DFT results

Formula & Space group & Method & Mean atomic volume [Å3/atom] & experiment \\
\hline
Sr2Y2Au2SeS5 & Pm & PET-OMAD-S (machine-learned potential) & 23.3 & - \\
ZnSe & R3m & DFT-PBEsol & 22.4 & ZnSe (F-43m): volume = 22.76 Å³/atom (diffraction) \\
HfZr3Ti4Pd4 & I4mm & PET-OMat-S (machine-learned potential) & 18.1 & - \\
Sc4BBrCl4 & C2/m & DFT (r2SCAN) & 21.5 & - \\